crystal; space group; system; experimental value; functional; result
La3RuAl2O9; P4/mmm; -; -; PBEsol; "electronic density of states near the Fermi level (within about 0.4 eV) 0.190 states/eV per atom; spin polarisation near the Fermi level -6.65 %; highest spin moment of any atom 0.188 μ_B"
ordered NbW0.5Mo0.5S4; Pmm2, no. 25; -; -; LDA; electronic density of states near the Fermi level (within about 0.4 eV) 0.378 states/eV per atom
ordered Hf0.25Zr0.75N; C2/m, no. 12; -; -; PBEsol; "electronic density of states near the Fermi level (within about 0.4 eV) 0.314 states/eV per atom; arithmetic mean of the Voigt and Reuss shear moduli 157.5 GPa; polycrystalline Young's modulus (Hill) 396.2 GPa"
HfFe6Ge6; P6/mmm, no. 191; -; ordered moment 1.9 μB (for Fe, powder neutron diffraction at low temperature); PBEsol; "electronic density of states near the Fermi level (within about 0.4 eV) 0.893 states/eV per atom; spin polarisation near the Fermi level -24.25 %; highest spin moment of any atom 1.846 μ_B"
ordered In2.5Al0.5As2N; Pmm2, no. 25; -; -; PBEsol; electronic density of states near the Fermi level (within about 0.4 eV) 0.084 states/eV per atom
Au5Ag6In3; P3m1, no. 156; -1.5% biaxial strain in the (0001) plane; -; PBEsol; "electronic density of states near the Fermi level (within about 0.4 eV) 0.266 states/eV per atom; mean biaxial stress (tension positive) -2.402 GPa"
Zr6NbN7; R-3m; -1.5% biaxial strain in the (0001) plane; -; rSCAN; electronic density of states near the Fermi level (within about 0.4 eV) 0.316 states/eV per atom
InCuS; Cmme; -; -; LDA; electronic density of states near the Fermi level (within about 0.4 eV) 0.240 states/eV per atom
Ba10InAl10Bi; Pmm2, no. 25; +2.4% biaxial strain in the (001) plane, other dimensions held; -; r²SCAN+SOC; electronic density of states near the Fermi level (within about 0.4 eV) 0.459 states/eV per atom
CoNi3Si8; P4/mmm, no. 123; -; -; r2SCAN; electronic density of states near the Fermi level (within about 0.4 eV) 0.158 states/eV per atom
Ca2Ni6P5; I4/mmm; -; -; PBE; electronic density of states near the Fermi level (within about 0.4 eV) 0.553 states/eV per atom
V4AlC3 MAX phase; P63/mmc; -; -; PBE; electronic density of states near the Fermi level (within about 0.4 eV) 0.411 states/eV per atom